Relaxed structures from a DFT study of K on Cd's site in CdTe (F-43m)

They can include metastable forms and reference structures, such as a clean host or a free molecule. Learned potentials proposed many of the starting structures, and made any amorphous part.

A periodic cell (Cd26KTe27, charge -1), relaxed in HSE06:
54
Lattice="9.7754 0 -9.7754 0 9.7754 -9.7754 9.7754 9.7754 0" pbc="T T T"
Cd 12.827 12.838 -19.508
Cd 16.196 16.221 -19.273
Te 11.071 11.083 -18.262
Te 14.51 14.498 -17.921
Te 17.853 17.845 -17.699
Cd 12.828 9.847 -16.502
Cd 9.821 12.833 -16.504
Cd 9.799 6.516 -16.201
Cd 6.526 9.798 -16.201
Te 14.523 11.39 -14.809
Te 11.404 14.498 -14.822
Te 17.902 14.638 -14.665
Te 14.655 17.893 -14.673
Te 11.456 8.165 -14.627
Te 8.171 11.45 -14.618
Cd 16.248 10.094 -13.083
Cd 13.038 13.039 -13.05
Cd 10.041 16.211 -13.132
Cd 9.808 3.355 -13.015
Cd 6.524 6.524 -13.035
Cd 13.127 6.613 -12.966
Cd 3.344 9.792 -13.022
Cd 9.802 9.799 -13.021
Cd 6.59 13.118 -12.96
Te 11.619 17.836 -11.474
Te 11.467 4.943 -11.385
Te 8.156 8.15 -11.403
Te 4.932 11.448 -11.383
Te 11.43 11.418 -11.368
Te 17.927 11.59 -11.411
Te 14.674 14.639 -11.426
Te 14.79 8.211 -11.34
Te 8.204 14.771 -11.342
Cd 6.553 3.352 -9.754
Cd 3.355 6.516 -9.756
Cd 9.801 6.549 -9.758
Cd 6.533 9.795 -9.759
Cd 13.11 9.835 -9.729
Cd 9.824 13.102 -9.735
Te 8.176 4.943 -8.09
Te 4.928 8.164 -8.1
Te 11.43 8.19 -8.13
Te 8.192 11.411 -8.133
Te 14.726 11.457 -8.094
Te 11.461 14.701 -8.094
Cd 3.318 3.31 -6.466
Cd 13.028 6.505 -6.524
Cd 6.511 13.027 -6.524
Cd 6.59 6.611 -6.432
Cd 9.829 9.83 -6.447
Te 4.948 4.943 -4.833
Te 8.213 8.21 -4.769
Te 11.466 11.454 -4.836
K 8.559 8.512 -1.216

A periodic cell (Cd26KTe27, net moment 1 μB), relaxed in HSE06:
54
Lattice="9.7754 0 -9.7754 0 9.7754 -9.7754 9.7754 9.7754 0" pbc="T T T"
Te 11.201 11.162 -18.123
Te 14.546 14.519 -17.919
Te 17.317 17.661 -17.317
Cd 12.951 9.902 -16.375
Cd 16.271 13.03 -16.268
Cd 9.683 6.522 -16.074
Te 11.406 14.522 -14.779
Te 14.658 11.35 -14.666
Te 14.665 17.889 -14.665
Te 11.39 8.212 -14.645
Te 8.16 11.551 -14.568
Te 17.918 14.526 -14.549
Cd 13.056 13.031 -13.054
Cd 6.538 6.485 -13.01
Cd 13.011 6.591 -13.007
Cd 9.758 9.822 -13.001
Cd 16.367 9.903 -12.958
Cd 9.736 3.147 -12.868
Te 12.003 17.665 -12.003
Te 11.406 4.887 -11.405
Te 8.145 8.148 -11.403
Te 14.648 8.21 -11.388
Te 11.381 11.468 -11.38
Te 4.984 11.553 -11.385
Te 14.772 14.528 -11.407
Te 8.214 14.92 -11.334
Te 18.109 11.179 -11.216
Cd 3.473 6.526 -9.865
Cd 6.684 3.152 -9.818
Cd 9.778 6.515 -9.771
Cd 6.55 9.823 -9.787
Cd 13.008 9.823 -9.755
Cd 9.779 13.144 -9.769
K 9.751 18.209 -9.793
Cd 12.861 3.139 -9.73
Cd 16.076 6.515 -9.679
Te 4.907 8.212 -8.157
Te 8.173 11.467 -8.164
Te 14.57 11.557 -8.163
Te 11.336 14.927 -8.213
Te 8.146 4.887 -8.142
Te 11.408 8.149 -8.144
Cd 9.82 3.138 -6.685
Cd 3.193 3.512 -6.581
Cd 13.016 6.483 -6.535
Cd 6.545 6.591 -6.536
Cd 9.799 9.821 -6.539
Cd 6.375 0.369 -6.376
Te 11.395 11.552 -4.978
Te 4.888 4.997 -4.886
Te 8.163 8.21 -4.9
Cd 9.871 6.516 -3.47
Cd 3.408 0.364 -3.397
Cd 6.583 3.509 -3.191

A periodic cell (Cd26KTe27, charge +1), relaxed in HSE06:
54
Lattice="9.7754 0 -9.7754 0 9.7754 -9.7754 9.7754 9.7754 0" pbc="T T T"
Cd 12.835 12.857 -19.521
Te 11.18 11.094 -18.141
Te 14.555 14.419 -17.942
Te 16.927 17.626 -16.931
Cd 9.802 12.855 -16.481
Cd 12.946 9.874 -16.38
Cd 12.953 16.083 -16.373
Cd 9.608 6.567 -15.983
Te 11.382 14.423 -14.769
Te 14.66 11.292 -14.664
Te 14.679 17.65 -14.683
Te 11.367 8.237 -14.621
Te 17.941 14.426 -14.561
Te 8.169 11.631 -14.473
Cd 13.053 12.948 -13.053
Cd 12.981 6.601 -12.979
Cd 9.736 9.815 -12.955
Cd 16.374 16.087 -12.952
Cd 16.376 9.87 -12.949
Cd 19.525 12.862 -12.844
Te 12.388 17.62 -12.394
Te 11.403 4.851 -11.405
Te 8.135 8.091 -11.412
Te 14.622 8.233 -11.366
Te 5.076 11.632 -11.373
Te 14.764 14.428 -11.385
Te 11.345 11.479 -11.344
Te 8.262 15.103 -11.283
Te 18.136 11.102 -11.194
Cd 3.566 6.575 -9.945
Cd 9.778 6.478 -9.771
Cd 6.595 9.817 -9.808
Cd 16.489 12.868 -9.81
Cd 9.781 13.227 -9.766
K 9.774 18.091 -9.788
Cd 12.964 9.818 -9.733
Cd 15.984 6.559 -9.606
Te 11.289 15.113 -8.261
Te 4.931 8.235 -8.179
Te 8.211 11.476 -8.199
Te 14.477 11.64 -8.179
Te 8.147 4.849 -8.145
Te 11.416 8.094 -8.135
Cd 3.156 3.686 -6.62
Cd 6.573 6.599 -6.567
Cd 9.822 9.814 -6.578
Cd 6.498 12.945 -6.497
Cd 6.411 0.664 -6.417
Te 11.386 11.632 -5.07
Te 4.887 5.073 -4.886
Te 8.185 8.231 -4.925
Cd 9.943 6.561 -3.558
Cd 3.364 0.648 -3.352
Cd 6.619 3.682 -3.151

A periodic cell (Cd26KTe27, net moment 1 μB), relaxed in DD-RSH-CAM:
54
Lattice="9.7754 0 -9.7754 0 9.7754 -9.7754 9.7754 9.7754 0" pbc="T T T"
Te 11.196 11.169 -18.129
Te 14.543 14.535 -17.918
Te 17.329 17.632 -17.329
Cd 12.952 9.911 -16.375
Cd 16.269 13.048 -16.267
Cd 9.709 6.505 -16.086
Te 11.407 14.54 -14.779
Te 11.4 8.21 -14.653
Te 14.657 11.365 -14.668
Te 14.667 17.897 -14.666
Te 8.17 11.542 -14.58
Te 17.917 14.541 -14.548
Cd 13.058 13.049 -13.058
Cd 6.54 6.503 -13.01
Cd 13.019 6.586 -13.013
Cd 9.768 9.82 -13.009
Cd 16.365 9.914 -12.96
Cd 9.735 3.162 -12.87
Te 11.983 17.647 -11.983
Te 11.408 4.9 -11.403
Te 8.147 8.16 -11.403
Te 14.656 8.21 -11.397
Te 4.973 11.543 -11.378
Te 11.393 11.466 -11.391
Te 14.773 14.546 -11.409
Te 8.208 14.887 -11.339
Te 18.112 11.191 -11.213
Cd 6.683 3.17 -9.822
Cd 3.459 6.512 -9.841
Cd 9.781 6.529 -9.77
Cd 6.543 9.82 -9.78
Cd 13.018 9.824 -9.764
Cd 9.779 13.119 -9.771
K 9.743 18.273 -9.793
Cd 12.864 3.15 -9.727
Cd 16.086 6.498 -9.704
Te 8.162 11.466 -8.155
Te 14.585 11.548 -8.17
Te 11.342 14.891 -8.207
Te 8.149 4.9 -8.142
Te 4.9 8.21 -8.149
Te 11.409 8.165 -8.144
Cd 9.826 3.153 -6.683
Cd 3.204 3.474 -6.573
Cd 13.014 6.502 -6.536
Cd 6.54 6.586 -6.53
Cd 9.79 9.822 -6.531
Cd 6.393 0.343 -6.392
Te 11.39 11.542 -4.965
Te 4.889 4.977 -4.888
Te 8.155 8.21 -4.893
Cd 9.846 6.502 -3.457
Cd 3.394 0.337 -3.381
Cd 6.576 3.473 -3.201

A periodic cell (Cd26KTe27, charge -1), relaxed in DD-RSH-CAM:
54
Lattice="9.7754 0 -9.7754 0 9.7754 -9.7754 9.7754 9.7754 0" pbc="T T T"
Cd 12.817 12.828 -19.506
Cd 16.198 16.222 -19.269
Te 11.047 11.058 -18.286
Te 14.504 14.493 -17.924
Te 17.867 17.859 -17.713
Cd 12.818 9.849 -16.512
Cd 9.823 12.822 -16.513
Cd 9.8 6.52 -16.204
Cd 6.53 9.799 -16.205
Te 14.517 11.386 -14.814
Te 11.401 14.493 -14.828
Te 17.904 14.637 -14.665
Te 14.655 17.895 -14.674
Te 11.46 8.166 -14.627
Te 8.172 11.455 -14.617
Cd 16.25 10.099 -13.081
Cd 13.037 13.038 -13.051
Cd 10.045 16.211 -13.131
Cd 9.808 3.351 -13.01
Cd 6.523 6.524 -13.035
Cd 13.131 6.616 -12.964
Cd 3.341 9.793 -13.017
Cd 9.802 9.799 -13.022
Cd 6.592 13.122 -12.958
Te 11.605 17.849 -11.46
Te 11.472 4.944 -11.384
Te 8.156 8.15 -11.403
Te 11.429 11.418 -11.366
Te 4.933 11.453 -11.382
Te 17.941 11.576 -11.397
Te 14.674 14.638 -11.424
Te 14.802 8.213 -11.34
Te 8.205 14.783 -11.34
Cd 6.559 3.348 -9.753
Cd 3.352 6.519 -9.755
Cd 9.801 6.548 -9.757
Cd 6.532 9.794 -9.758
Cd 13.113 9.833 -9.731
Cd 9.823 13.105 -9.737
Te 8.176 4.944 -8.086
Te 4.928 8.166 -8.096
Te 11.429 8.192 -8.131
Te 8.194 11.411 -8.134
Te 14.727 11.457 -8.095
Te 11.461 14.702 -8.094
Cd 3.318 3.31 -6.466
Cd 13.027 6.504 -6.524
Cd 6.51 13.025 -6.525
Cd 6.593 6.613 -6.428
Cd 9.827 9.828 -6.444
Te 4.948 4.944 -4.832
Te 8.212 8.212 -4.756
Te 11.466 11.454 -4.835
K 8.558 8.511 -1.217

A periodic cell (Cd26KTe27, net moment 1 μB), relaxed in DD-RSH-CAM:
54
Lattice="9.7754 0 -9.7754 0 9.7754 -9.7754 9.7754 9.7754 0" pbc="T T T"
Te 11.182 11.14 -18.142
Te 14.542 14.514 -17.921
Te 17.322 17.669 -17.322
Cd 12.946 9.907 -16.38
Cd 16.271 13.029 -16.267
Cd 9.684 6.522 -16.071
Te 11.404 14.517 -14.782
Te 14.658 11.347 -14.666
Te 14.665 17.892 -14.665
Te 11.394 8.216 -14.648
Te 8.164 11.557 -14.565
Te 17.92 14.521 -14.546
Cd 13.056 13.03 -13.055
Cd 6.538 6.484 -13.01
Cd 13.012 6.592 -13.007
Cd 9.759 9.821 -13.002
Cd 16.372 9.908 -12.953
Cd 9.734 3.138 -12.86
Te 11.998 17.673 -11.998
Te 11.408 4.886 -11.406
Te 8.145 8.148 -11.403
Te 14.651 8.214 -11.392
Te 11.381 11.468 -11.38
Te 4.987 11.559 -11.381
Te 14.776 14.523 -11.404
Te 8.219 14.932 -11.329
Te 18.127 11.157 -11.198
Cd 3.476 6.526 -9.864
Cd 6.692 3.143 -9.82
Cd 9.778 6.513 -9.771
Cd 6.549 9.823 -9.786
Cd 13.009 9.823 -9.756
Cd 9.779 13.145 -9.769
K 9.752 18.208 -9.793
Cd 12.853 3.13 -9.728
Cd 16.073 6.515 -9.68
Te 4.904 8.215 -8.153
Te 8.173 11.468 -8.165
Te 14.567 11.562 -8.166
Te 11.331 14.938 -8.217
Te 8.145 4.886 -8.14
Te 11.408 8.149 -8.144
Cd 9.822 3.129 -6.693
Cd 3.189 3.518 -6.585
Cd 13.016 6.481 -6.535
Cd 6.545 6.591 -6.536
Cd 9.798 9.821 -6.539
Cd 6.375 0.376 -6.376
Te 11.391 11.558 -4.981
Te 4.888 4.995 -4.886
Te 8.16 8.214 -4.897
Cd 9.87 6.515 -3.473
Cd 3.408 0.371 -3.397
Cd 6.587 3.515 -3.186

A periodic cell (Cd26KTe27, charge +1), relaxed in DD-RSH-CAM:
54
Lattice="9.7754 0 -9.7754 0 9.7754 -9.7754 9.7754 9.7754 0" pbc="T T T"
Cd 12.826 12.845 -19.519
Te 11.161 11.067 -18.16
Te 14.551 14.412 -17.945
Te 16.92 17.632 -16.923
Cd 9.803 12.843 -16.489
Cd 12.941 9.876 -16.386
Cd 12.955 16.083 -16.37
Cd 9.605 6.569 -15.981
Te 11.38 14.416 -14.773
Te 14.66 11.287 -14.664
Te 14.679 17.662 -14.682
Te 11.369 8.24 -14.622
Te 17.943 14.419 -14.557
Te 8.17 11.637 -14.466
Cd 13.053 12.946 -13.053
Cd 12.982 6.602 -12.979
Cd 9.735 9.814 -12.955
Cd 16.372 16.086 -12.954
Cd 16.381 9.873 -12.944
Cd 19.523 12.85 -12.836
Te 12.395 17.625 -12.402
Te 11.405 4.849 -11.406
Te 8.134 8.089 -11.413
Te 14.623 8.237 -11.367
Te 5.082 11.639 -11.371
Te 14.768 14.422 -11.383
Te 11.342 11.481 -11.342
Te 8.269 15.123 -11.276
Te 18.156 11.076 -11.174
Cd 3.568 6.577 -9.949
Cd 9.778 6.476 -9.771
Cd 6.596 9.817 -9.808
Cd 16.497 12.856 -9.812
Cd 9.781 13.231 -9.766
K 9.774 18.077 -9.788
Cd 12.964 9.818 -9.732
Cd 15.982 6.561 -9.603
Te 11.282 15.134 -8.268
Te 4.93 8.239 -8.177
Te 8.213 11.478 -8.2
Te 14.471 11.648 -8.18
Te 8.146 4.847 -8.143
Te 11.417 8.092 -8.134
Cd 3.149 3.697 -6.627
Cd 6.573 6.6 -6.567
Cd 9.823 9.814 -6.579
Cd 6.497 12.943 -6.496
Cd 6.397 0.672 -6.403
Te 11.385 11.638 -5.076
Te 4.887 5.071 -4.886
Te 8.183 8.234 -4.924
Cd 9.946 6.562 -3.56
Cd 3.379 0.656 -3.366
Cd 6.626 3.693 -3.143
